Simulation summary

formula, space group, case, functional, remark, result, observed
CsCr5S8, C2/m, -, r2SCAN+rVV10, not the ground state, maximum local spin moment 2.911 μ_B, -
FeRh2Se4, P-1, -, r2SCAN+rVV10, -, maximum local spin moment 3.299 μ_B, -
SrCoNiP2 (100), I-4m2, film 3.8 angstroms in thickness, HSE06, -, maximum local spin moment 1.285 μ_B, -
CuTa2O6 (copper(II) tantalate), P-1, "(001) surface, film 11.9 angstroms in thickness", r2SCAN+D3(BJ)-ATM, not the ground state, maximum local spin moment 0.705 μ_B, -
YNiF5, C2/c, "(100) surface, 8.1 Å film", HSE06, not the ground state, maximum local spin moment 1.780 μ_B, -
ScVF6, Fm-3m, -, r2SCAN, -, maximum local spin moment 1.650 μ_B, -
Cs2KMoBr3Cl3, Fmm2, -, PBEsol, -, maximum local spin moment 1.902 μ_B, -
T′-La438, -, "substitutional Cr impurity at the Ni site (site 1 of 2), sublattice concentration 1/6", r2SCAN, "doubtful: differences from other cells or methods may come from unequal k-meshes, smearings or other settings", maximum local spin moment 2.896 μ_B, -
KOsF6 (potassium hexafluoroosmate(V)), R-3m, -, PBEsol, -, maximum local spin moment 2.073 μ_B; median optical transition energy 9.501 eV, -
AlZn15S10Te6, P1, -, B1WC, doubtful, maximum local spin moment 0.000 μ_B, -
Na2CrMoO4, P2/m, "substitutional W impurity at the Mo site, sublattice concentration 1/4", r2SCAN+rVV10, doubtful, maximum local spin moment 2.571 μ_B, -
Y7RuI12, R-3, -, optB88-vdW, doubtful: the smearing may have much effect on the result, maximum local spin moment 0.000 μ_B, -
Cs2MoOBr5, I4mm, -, AM05, -, maximum local spin moment 0.834 μ_B, -
MgIn2VO6, R3, -, r2SCAN, -, maximum local spin moment 0.890 μ_B, -
GdVO4, I41/amd, -, SCAN+rVV10, -, maximum local spin moment 6.826 μ_B, -
Zr3Fe (110), P4/mmm, film 4.5 angstroms in thickness, r2SCAN, doubtful, maximum local spin moment 1.766 μ_B, -
WV2O6, P42/mnm, -, HISS, -, maximum local spin moment 1.651 μ_B, "ordered moment 0.9 μB (for V, neutron powder diffraction)"
double perovskite strontium nickel tungstate, I4/m, "substitutional Cu impurity at the Ni site, sublattice concentration 1/4", r2SCAN, doubtful, maximum local spin moment 1.689 μ_B, -
Mg2CoBr6, P-31m, -, rev-vdW-DF2, -, maximum local spin moment 2.431 μ_B, -
MnB2TiO6, R-3, -, r2SCAN, -, maximum local spin moment 4.407 μ_B, -
Nb4CrN5, I4/m, -, HSE12s, -, maximum local spin moment 2.643 μ_B, -
NaMn3O6 (010), C2/m, film 8.4 angstroms in thickness, r2SCAN+rVV10, -, maximum local spin moment 3.286 μ_B, -
gamma-manganese dioxide (001), C2/m, film 19.6 angstroms in thickness, HSE06, not the ground state, maximum local spin moment 2.769 μ_B, -
LiNbO3-type zinc metatitanate, -, "substitutional Re impurity at the Ti site, sublattice concentration 1/8", HSE06, "doubtful: differences from other cells or methods may come from unequal k-meshes, smearings or other settings", maximum local spin moment 1.715 μ_B, -
CoFCl, P2_1/m, "two-dimensional (2D) nanosheet, 2 layers thick", rVV10, -, maximum local spin moment 2.553 μ_B, -
Ti3WO8, P2, -, HSE06, -, maximum local spin moment 1.222 μ_B, -
NaSrVF6, P312, -, r2SCAN+D3(BJ), -, maximum local spin moment 1.648 μ_B, -
Cu3Nb2O8 (010), P-1, film 9.6 angstroms in thickness, HSE06, not the ground state, maximum local spin moment 0.733 μ_B, -
Co2V2O7 (cobalt pyrovanadate), C2/m, "(110) surface, film 9.8 angstroms in thickness", HSE06, -, maximum local spin moment 2.718 μ_B, -
NaBaHfNbO6, F-43m, "W substituting for Nb, 1 in 4", r2SCAN, doubtful, maximum local spin moment 0.075 μ_B, -
CaCoF5, C2/c, -, PBEsol+SOC, not the ground state, maximum local spin moment 3.103 μ_B; max. abs. orbital moment on a single atom 0.147 μ_B, -
wurtzite gallium phosphide, P6_3mc, "substitutional Te impurity at the Ga site, sublattice concentration 1/18", DD-PBE0, -, maximum local spin moment 0.188 μ_B, -